DFT results

[GGA-PBEsol] MgAl2Se4, aluminum-site germanium (Ge_Al) in a sheet, 1 out of 8 (remark: doubtful): work function φ = 4.50 eV
[AM05] In5Ga2P3As4 (Cm), neutral In vacancy (site 2 of 5), 42-atom cell, from the pure elements (remark: doubtful: it includes the strain energy of another functional's geometry): energy of formation = 3.06 eV
[HSE] cubic Mg3AgIn (Pm-3m, #221), neutral silver on the indium site (Ag_In), relative to the pure elements, supercell of 30 atoms (remark: doubtful: it includes the strain energy of another functional's geometry): energy of formation = -0.37 eV
[HSE] NbSe4 (P4/mcc), (100) surface, 5.9 Å film: ionisation energy = 4.63 eV
[GAM] monoclinic In2Al2N3Sb (Pm, #6), nitrogen-site oxygen (O_N) (site 3 of 6), 1 out of 12: N(E) within ~0.4 eV of EF = 0.131 states/eV per atom
[HISS] hexagonal Gd3CoAlS7 (P6_3, #173), neutral sulfur vacancy (V_S) (site 3 of 3), calculated in a cell of 24 atoms: theoretical maximum gap around the Fermi energy = 1.619 eV, theoretical energy gap between occupied and unoccupied states = 1.619 eV, total spin magnetic moment of the cell = 46 μ_B, largest single-site spin moment (m_max) = 7.018 μ_B
[GGA-PBEsol] orthorhombic Au6Ag2Ge (Cmmm, #65), neutral gold on the silver site (Au_Ag), relative to the pure elements, supercell of 27 atoms (remark: doubtful: the cells may differ in a second way, such as a distortion that only some of them made, so their differences needn't come from the stated change): energy of formation = 0.06 eV
[r²SCAN] RhSbO4 (P21/c), (010) surface, 9.2 Å film: surface formation energy = 1.57 J/m^2
[r²SCAN] hexagonal Y4GaN3 (P6_3/mmc, #194), neutral nitrogen interstitial (N_i), relative to the pure elements, supercell of 48 atoms: energy of formation = -0.06 eV
[r²SCAN] corundum-type V2O3 (11-20), film thickness 7.2 Å (remark: doubtful: the cells may be in different spin or electronic states, so their differences needn't come from the stated change): net spin moment = 0.20 μB per atom
[r²SCAN] hexagonal Zr2VC (11-20) (P6_3/mmc, #194), film thickness 8.0 Å (remark: doubtful): work function φ = 3.07 eV
[HISS] NaBH3 (P-1), (110) surface, 11.2 Å film: ionisation energy = 6.20 eV
[r2SCAN+SOC] TaSi2C3 (Cm), W substituting for Ta (site 2 of 2), 1 in 6: N(E) within ~0.4 eV of EF = 0.231 states/eV per atom
[r²SCAN] monoclinic VAu (010) (P2_1/m, #11), film thickness 8.2 Å: surface formation energy = 1.36 J/m^2
[BEEF-vdW] tetragonal U2Ni2In (P4/mbm, #127), indium-site aluminum (Al_In), 1 out of 6 (remark: doubtful: it includes the strain energy of another functional's geometry): substitutional energy = -0.42 eV
[r²SCAN] orthorhombic Pd6Ag5Bi (Cmmm, #65): E_f = -0.13 eV per atom
[PBEsol+DMFT] hexagonal Fe2Co3 (P-6m2, #187), iron-site ruthenium (Ru_Fe) (site 1 of 2), Ru doping level: 25%: maximum PM-phase persistent d-shell moment = 0.684 μ_B, largest instantaneous d-shell magnetic moment = 1.945 μ_B
[HSE] chalcopyrite CdGeAs2 (I-42d, #122), germanium-site magnesium (Mg_Ge), 1 out of 8: theoretical maximum gap around the Fermi energy = 0.490 eV, theoretical energy gap between occupied and unoccupied states = 0.000 eV; vs measured: undoped CdGeAs2 (chalcopyrite, I-42d): band gap = 0.53 eV (298 K)
[r²SCAN] tetragonal Cu9Al2Ge (P4/mmm, #123), neutral germanium on the copper site (Ge_Cu) (site 2 of 4), calculated in a cell of 48 atoms: N(E) within ~0.4 eV of EF = 0.278 states/eV per atom
[r²SCAN] Y2PtTe (R-3m), (11-20) surface, 8.2 Å film: N(E) within ~0.2 eV of EF = 0.488 states/eV per atom
[vdW-DF-C09] η-AuSn4 (010) (Ccce, #68), film thickness 17.6 Å (remark: doubtful: it includes the strain energy of another functional's geometry): surface formation energy = 0.70 J/m^2
[LDA (VWN)] ScCu2Al (Fm-3m), (110) surface, 4.3 Å film: N(E) within ~0.2 eV of EF = 0.527 states/eV per atom
[HSE] tetragonal LaCoPdP2 (110) (P4/nmm, #129), film thickness 8.2 Å: N(E) within ~0.2 eV of EF = 0.423 states/eV per atom
[BEEF-vdW] monoclinic Sc2In3AlN6 (P2/m, #10): theoretical maximum gap around the Fermi energy = 0.756 eV, theoretical energy gap between occupied and unoccupied states = 0.756 eV
[r2SCAN+SOC] tetragonal Zr4CoAg (P4/mcc, #124), zirconium-site hafnium (Hf_Zr), 1 out of 16: substitutional energy = 0.00 eV
[r²SCAN] tetragonal CrN (I4/mmm, #139), chromium-site lead (Pb_Cr), 1 out of 16: N(E) within ~0.4 eV of EF = 0.141 states/eV per atom, spin polarisation of the electronic states near the Fermi level = -12.51 %, total spin magnetic moment of the cell = 2.79 μ_B, largest single-site spin moment (m_max) = 2.518 μ_B
[optB88-vdW] trigonal Ta2W2SSe7 (P3m1, #156): N(E) within ~0.4 eV of EF = 0.371 states/eV per atom
[r²SCAN] PdNi5 (P-6m2), (11-20) surface, 6.3 Å film: mean NN distance = 2.396 angstrom, distance between the top and bottom atomic planes of the slab = 5.635 angstrom, shortest interatomic distance d_min = 2.333 angstrom
[optPBE-vdW] tetragonal Ba2MgAg7 (P-4m2, #115), magnesium-site calcium (Ca_Mg), 1 out of 4 (remark: doubtful: it includes the strain energy of another functional's geometry): substitutional energy = -0.30 eV
[HSE] 15R-ZnS (R3m): theoretical maximum gap around the Fermi energy = 3.374 eV, theoretical energy gap between occupied and unoccupied states = 3.374 eV; vs measured: ZnS (zinc blende, F-43m): band gap = 3.68 eV (direct, bulk)
[HSE] trigonal GeBi4Te7 (P-3m1, #164), bismuth-site gold (Au_Bi) (site 2 of 2), 1 out of 12: theoretical maximum gap around the Fermi energy = 0.413 eV, theoretical energy gap between occupied and unoccupied states = 0.350 eV; vs measured: undoped GeBi4Te7 (P-3m1): band gap = 0.21 eV (powder, temperature dependence of resistivity in the intrinsic region)
[DFT-LDA] AgCu2Al (P4mm), (110) surface, 8.7 Å film: work function φ = 4.95 eV